Computed values

Q: What does r²SCAN give for monoclinic Mn3 O8 Zn2 (C2/m, no. 12)?
A: The largest site-resolved magnetic moment is 2.52 μB, the saturation magnetization is 0.00 T and the energetic preference for ferromagnetism over the lowest-lying alternative ordering is -6 meV per magnetic atom.

Task: estimate the r2SCAN+rVV10 result for tetragonal Ga1 Sc4 Te1 (P4/nmm, no. 129) (remark: the magnetic order is undecided).
Answer: largest site-resolved magnetic moment 0.15 μB, saturation magnetization 0.03 T and abs((N_↑ − N_↓)/(N_↑ + N_↓)) at EF 18 %

Task: estimate the r2SCAN+rVV10 result for triclinic Ag16 In15 Nb1 Se8 Te24 (P1, no. 1) (remark: the magnetic order is undecided).
Answer: largest site-resolved magnetic moment 1.14 μB, saturation magnetization 0.01 T and energetic preference for ferromagnetism over the lowest-lying alternative ordering 0.0 meV per magnetic atom

Q: What does r²SCAN give for orthorhombic Ba1 Cu3 O4 (Cmmm, no. 65)?
A: The largest site-resolved magnetic moment is 0.57 μB and the saturation magnetization is 0.00 T.

Task: estimate the r²SCAN result for triclinic O48 P16 Sn3 W1 Zn4 (P1, no. 1) (remark: the magnetic order is undecided).
Answer: largest site-resolved magnetic moment 0.95 μB, saturation magnetization 0.02 T and energetic preference for ferromagnetism over the lowest-lying alternative ordering 0.0 meV per magnetic atom

Q: What does r2SCAN+rVV10 give for orthorhombic PrVO3 (remark: 4f moments left out)?
A: The largest site-resolved magnetic moment is 1.46 μB and the saturation magnetization is 0.00 T.

Task: estimate the r²SCAN result for tetragonal Ce2 Ga10 Ni1 (I4/mmm, no. 139) (remark: the magnetic order is undecided).
Answer: largest site-resolved magnetic moment 1.01 μB, saturation magnetization 0.00 T, abs((N_↑ − N_↓)/(N_↑ + N_↓)) at EF 0.00 % and energetic preference for ferromagnetism over the lowest-lying alternative ordering 0.0 meV per magnetic atom

Q: What does r²SCAN give for hexagonal B3 Co7 Gd2 (P6/mmm, no. 191) (remark: the magnetic order is undecided)?
A: The largest site-resolved magnetic moment is 7.30 μB, the saturation magnetization is 0.12 T, the abs((N_↑ − N_↓)/(N_↑ + N_↓)) at EF is 53 % and the energetic preference for ferromagnetism over the lowest-lying alternative ordering is -51 meV per magnetic atom.
In experiments on B3 Co7 Gd2 (P6/mmm), the saturation moment per atom is 0.875 μB.

Task: estimate the r²SCAN result for Li24Nb7WO32 (Cm) (remark: the magnetic order is undecided).
Answer: largest site-resolved magnetic moment 0.33 μB, saturation magnetization 0.02 T and energetic preference for ferromagnetism over the lowest-lying alternative ordering 0.0 meV per magnetic atom

Task: estimate the r²SCAN result for cubic BaVO3.
Answer: largest site-resolved magnetic moment 0.87 μB, saturation magnetization 0.19 T, abs((N_↑ − N_↓)/(N_↑ + N_↓)) at EF 100 % and energetic preference for ferromagnetism over the lowest-lying alternative ordering 13 meV per magnetic atom

Task: estimate the r2SCAN+U result for K3Ni2O4 (Cmcm) (remark: the magnetic order is undecided).
Answer: largest site-resolved magnetic moment 0.76 μB, saturation magnetization 0.08 T and energetic preference for ferromagnetism over the lowest-lying alternative ordering 0.0 meV per magnetic atom

Task: estimate the r2SCAN+rVV10 result for monoclinic Mn1 Sb2 Se4 (C2/m, no. 12).
Answer: largest site-resolved magnetic moment 4.36 μB, saturation magnetization 0.00 T and energetic preference for ferromagnetism over the lowest-lying alternative ordering -13 meV per magnetic atom

Task: estimate the r²SCAN result for tetragonal Co4 Rh1 (I4/m, no. 87).
Answer: largest site-resolved magnetic moment 2.12 μB, saturation magnetization 1.77 T, abs((N_↑ − N_↓)/(N_↑ + N_↓)) at EF 67 % and energetic preference for ferromagnetism over the lowest-lying alternative ordering 198 meV per magnetic atom

Q: What does r²SCAN give for orthorhombic Pt15 Se16 W1 (Fmm2, no. 42)?
A: The largest site-resolved magnetic moment is 1.99 μB, the saturation magnetization is 0.00 T and the energetic preference for ferromagnetism over the lowest-lying alternative ordering is -12 meV per magnetic atom.

Task: estimate the r²SCAN result for pyrochlore Lu2V2O7 (Fd-3m).
Answer: largest site-resolved magnetic moment 0.83 μB, saturation magnetization 0.19 T, abs((N_↑ − N_↓)/(N_↑ + N_↓)) at EF 100 % and energetic preference for ferromagnetism over the lowest-lying alternative ordering 9 meV per magnetic atom
Measurements on it find an ordered moment of 0.97 μB (powder, for V, 5 K, SQUID saturation moment per V) and a net moment of 0.176 μB/atom (at 5 K, by magnetisation measurements, on a polycrystal).

Q: What does r²SCAN give for cubic Ca6 O8 Ta1 (Fm-3m, no. 225) (remark: the magnetic order is undecided)?
A: The largest site-resolved magnetic moment is 0.07 μB, the saturation magnetization is 0.01 T and the abs((N_↑ − N_↓)/(N_↑ + N_↓)) at EF is 19 %.

Q: What does r²SCAN give for ilmenite nickel titanate (R-3, no. 148)?
A: The largest site-resolved magnetic moment is 1.62 μB, the saturation magnetization is 0.00 T and the energetic preference for ferromagnetism over the lowest-lying alternative ordering is -5 meV per magnetic atom.
Experimentally, NiTiO3 (R-3) has an ordered moment of 2.3 μB (for Ni, neutron diffraction) and a saturation moment per atom of 0.446 μB (in a saturating field, 1.5 K, pulsed-field magnetisation).

Q: What does r²SCAN give for rhombohedral Fe1 Ir3 Sm2 (R-3m, no. 166) (remark: 4f moments left out)?
A: The largest site-resolved magnetic moment is 2.98 μB, the saturation magnetization is 0.00 T, the abs((N_↑ − N_↓)/(N_↑ + N_↓)) at EF is 0.00 % and the energetic preference for ferromagnetism over the lowest-lying alternative ordering is -39 meV per magnetic atom.

Q: What does r²SCAN give for triclinic Al7 Ni1 O32 Ru8 (P-1, no. 2)?
A: The largest site-resolved magnetic moment is 1.40 μB and the saturation magnetization is 0.00 T.

Q: What does r2SCANh give for ZrCuSiAs-type LaMnAsO (P4/nmm, no. 129)?
A: The largest site-resolved magnetic moment is 4.13 μB and the saturation magnetization is 0.00 T.
In the lab, it shows an ordered moment of 3.34 μB (ZrCuSiAs type, for Mn, G-type antiferromagnetic, approximate value).

Task: estimate the HSE06+D3 result for orthorhombic MoOF3 (molybdenum oxytrifluoride) (Imm2, no. 44).
Answer: largest site-resolved magnetic moment 0.40 μB, saturation magnetization 0.00 T and energetic preference for ferromagnetism over the lowest-lying alternative ordering -16 meV per magnetic atom

Q: What does r²SCAN give for monoclinic Ge24 Pt1 Sc4 V23 (C2, no. 5)?
A: The largest site-resolved magnetic moment is 0.74 μB, the saturation magnetization is 0.00 T and the abs((N_↑ − N_↓)/(N_↑ + N_↓)) at EF is 3 %.

Task: estimate the r²SCAN result for Ti3Al5 (Cmmm) (remark: the magnetic order is undecided).
Answer: largest site-resolved magnetic moment 0.46 μB, saturation magnetization 0.07 T, abs((N_↑ − N_↓)/(N_↑ + N_↓)) at EF 29 % and energetic preference for ferromagnetism over the lowest-lying alternative ordering 6 meV per magnetic atom

Task: estimate the r²SCAN result for hexagonal B1 Fe1 Nb1 (P-62m, no. 189).
Answer: largest site-resolved magnetic moment 1.82 μB, saturation magnetization 0.13 T, abs((N_↑ − N_↓)/(N_↑ + N_↓)) at EF 28 % and energetic preference for ferromagnetism over the lowest-lying alternative ordering -128 meV per magnetic atom